We ran MACE-MPA-0 (machine-learned potential) on HfPbSi2O8 [I-4m2] and found that its lowest optical phonon at the zone centre (negative if imaginary) is 117.6 cm⁻¹.
We ran PET-OMat-S (machine-learned potential) on Ag5In4Sn [Cm] (remark: doubtful: it relaxed to a cell whose proportions differ from the given one's by over 8%) and found that its energy of formation is 0.00 eV/atom.
We ran PET-OMat-S (machine-learned potential) on Al2Cu2Co [R3m] and found that its elastic constant C44 is 57.04 GPa, its Poisson's ratio (Hill average) is 0.322, its longitudinal speed of sound in a polycrystal is 5.506 km/s, its transverse speed of sound in a polycrystal is 2.822 km/s and its elastic Debye temperature is 399.8 K.
We ran PBE on β-tin Ge [I41/amd] and found that its volume is 19.7 Å³/atom. When Ge (Fd-3m) is measured, the volume is 22.64 Å³/atom (298 K, diffraction).
When FeIr2Ni4Ge [P4/mmm] (-1.5% biaxial strain in the (100) plane) is calculated with PBE, the lattice constant c is 3.705 Å, the density is 12.73 g/cm³, the mean distance to the nearest neighbour is 2.505 Å, the shortest distance from Fe to its first shell of neighbours is 2.530 Å, the longest distance from Fe to its first shell of neighbours is 2.600 Å and the strain normal to the (100) plane is 1.215 %.
We ran LDA on AlYN2 [R-3m] (remark: without LO-TO splitting) and found that its top optical phonon is 637 cm-1.
We ran PBE on HfSnO4 [P2/c] (remark: doubtful) and found that its hole mass (harmonic mean over directions) is 4.000 m_e.
When WTiCrN3 [P-3m1] is calculated with LAK, the net moment is 0.38 μB/atom.
We ran CHGNet 0.3.0 (machine-learned potential) on B2 AlCo (-1% (001) biaxial strain) and found that its lowest optical phonon at the zone centre (negative if imaginary) is 217.8 cm⁻¹.
When Cr2Fe2NiO8 [Cmce] is calculated with PBE+U, the volume is 11.2 Å³/atom.
We ran PBE on NbIr2RuO8 [Cmm2] (+0.8% [001] uniaxial strain) and found that its longest distance from Ru to its first shell of neighbours is 2.021 Å and its mean transverse strain is -0.321 %.
We ran B3LYP on Li2BiNbO6 [Amm2] (+1.5% uniaxial strain along [010]) and found that its calculated smallest direct gap is 2.200 eV.
When wurtzite AlAs [P63mc] is calculated with PBEsol, the elastic constant C33 is 147.3 GPa, the elastic constant C44 is 31.09 GPa, the Poisson's ratio (Hill average) is 0.275, the Vickers hardness (empirical estimate) is 5.768 GPa, the longitudinal speed of sound in a polycrystal is 5.775 km/s and the transverse speed of sound in a polycrystal is 3.215 km/s. Measurements on AlAs (F-43m) find a longitudinal speed of sound of 5.7 km/s (approximate, derived from GaAs/AlAs superlattice line frequencies with elastic model, along growth axis, Raman folded acoustic phonons). Measurements on AlAs (sphalerite, F-43m) find a microindentation hardness of 5 GPa (50 g load). Measurements on AlAs (zincblende, F-43m) find a Poisson's ratio of 0.3.
When VLaNaO4 [I4mm] (opposite spins on successive (110) layers) is calculated with PBE, the net moment is 0.00 μB/atom.
We ran PBEsol on W2MoTa [Pmmm] and found that its energy of formation is -0.11 eV/atom.
We ran LDA on ZrWS3Se [P3m1] (using the WMoS3Se cell parameters) and found that its density of states within about 0.4 eV of the Fermi level is 0.371 states/eV per atom.